Simulation summary

MgBe3O4 in No. 186
functional: BLYP
calculated band gap Eg: 6.20 eV

Sr2IrRuFe2Si4 in No. 21
functional: HSEsol
calculated band gap Eg: 0.00 eV

ordered Mo0.4W0.6N in No. 187
functional: DFT-r2SCAN
calculated band gap Eg: 0.00 eV

zinc-blende magnesium selenide in No. 216, +2.25% biaxial strain in the (111) plane, other dimensions held
functional: GW (G₀W₀@HSE06)
calculated band gap Eg: 4.33 eV
experiment: unstrained MgSe (zinc blende, F-43m): band gap 4.05 eV (300 K)

ordered ZnSe0.5S0.5 in No. 115, 1 + 1 superlattice
functional: DD-r²SCANH
calculated band gap Eg: 3.25 eV

Sr2ZnCdC4N8 in Amm2
functional: DFT-HSE06
calculated band gap Eg: 3.92 eV

BaSrBeAs2 in No. 36
functional: optB88-vdW
calculated band gap Eg: 0.00 eV

MnP-type tungsten phosphide in No. 62, +4.5% biaxial strain in the (001) plane, other dimensions held
functional: DFT-HSE06
calculated band gap Eg: 0.00 eV
experiment: unstrained WP (Pnma): band gap 0 eV (a metal, no gap)

TaNbCo3Ag in No. 160, on the lattice of TaNbCo3Cu
functional: DFT-HSE06
calculated band gap Eg: 0.00 eV

ZnS2C2O6F6 in R-3
functional: r²SCAN0
calculated band gap Eg: 9.34 eV

IGZO in No. 160
functional: LC-ωPBE
calculated band gap Eg: 8.47 eV
experiment: InGaZnO4 (R-3m): band gap 3.5 eV (single crystal)

SnPtS2Se2 in No. 12, +0.8% uniaxial strain along [001]
functional: PBE0
calculated band gap Eg: 1.66 eV

Sr2MgAlIn2 in Cm, +2.25% uniaxial strain along [010]
functional: DFT-HSE06
calculated band gap Eg: 0.00 eV

GeO2 in C2/m
functional: r²SCAN50
calculated band gap Eg: 7.98 eV
experiment: GeO2 (amorphous): optical gap 5.6 eV (absorption edge, fused glass)

SrCdBiF in No. 129, +2% uniaxial strain along [110]
functional: DFT-HSE06
calculated band gap Eg: 0.86 eV

Bi3O4Br in No. 123
functional: M06
calculated band gap Eg: 2.70 eV

hexagonal zinc telluride in No. 186, +1.5% uniaxial strain along [0001]
functional: DD-RSH-CAM
calculated band gap Eg: 2.36 eV
experiment: ZnTe (P63mc): band gap 2.3 eV (nanostructure, micro-photoluminescence of single nanowires at room temperature)

Zr2SnPtS8 in No. 156
functional: HLE17
calculated band gap Eg: 0.89 eV

TlInF2 in No. 74
functional: rVV10
calculated band gap Eg: 1.78 eV

Rb2VCl3F in No. 71, +2.4% uniaxial strain along [001], other dimensions held
functional: DFT-r2SCAN
remark: not the ground state
calculated band gap Eg: 1.33 eV

CdAg in No. 141, on the lattice of AuAg
functional: PBEsol+D3(BJ)
calculated band gap Eg: 0.00 eV
experiment: unstrained CdAg (Pm-3m): band gap 0 eV (metallic, no gap)

NbAl2Mn3 in No. 123
functional: DFT (LDA)
calculated band gap Eg: 0.00 eV

BeTe in P-3m1
functional: r²SCAN+rVV10
calculated band gap Eg: 2.23 eV
experiment: BeTe (F-43m): band gap 2.8 eV (indirect)

Ca2Li2HfSe5 in No. 12
functional: DFT-PBEsol
calculated band gap Eg: 0.42 eV

Nb2Mo in No. 63
functional: DFT-HSE06
calculated band gap Eg: 0.00 eV

Mg2CdZnSe4 in Amm2
functional: RS-DDH
calculated band gap Eg: 2.86 eV

In2Ga2AsSb3 in No. 156
functional: DFT-HSE06
calculated band gap Eg: 0.00 eV

Ra3Sr3Te2O4 in No. 2
functional: LC-ωPBE
calculated band gap Eg: 7.18 eV

ilmenite-type CuVO3 in No. 148
functional: DFT-PBEsol
calculated band gap Eg: 0.64 eV

WNbCSi in No. 25, on the lattice of WMoCSi
functional: LDA (VWN)
calculated band gap Eg: 0.00 eV

A15 trichromium silicide, -2.4% biaxial strain in the (001) plane
functional: DFT-HSE06
calculated band gap Eg: 0.00 eV
experiment: unstrained Cr3Si (A15, Pm-3n): band gap 0 eV (metallic, no gap)

K2BaTa2O7 in No. 139, at 4 GPa
functional: DFT-r2SCAN
calculated band gap Eg: 2.61 eV